First-principles data

Ga3NPAs [Cm], +1% biaxial strain in the (001) plane
functional: GGA-PBEsol
average volume per atom: 17.7 Å3/atom

In2Ga4As5Sb [P3m1], uniaxially strained by -2% along [11-20]
functional: GGA-PBEsol
average volume per atom: 25.4 Å3/atom

Li2RhScO4 [P-3m1]
functional: AM05
average volume per atom: 12.1 Å3/atom

GeGa2S4 [I-4m2]
functional: GGA-PBE
average volume per atom: 19.4 Å3/atom

tin(II) fluoride [P42/mnm]
functional: GGA-PBE
remark: doubtful
average volume per atom: 19.8 Å3/atom
observed: SnF2 (P212121): volume = 18.11 Å³/atom (diffraction)

MoAg [Cmmm]
functional: GGA-PBEsol
average volume per atom: 15.8 Å3/atom

NbCu2 [Fd-3m]
functional: GGA-PBE
average volume per atom: 13.8 Å3/atom

CoCuAl5 [Cm]
functional: GGA-PBEsol
average volume per atom: 14.0 Å3/atom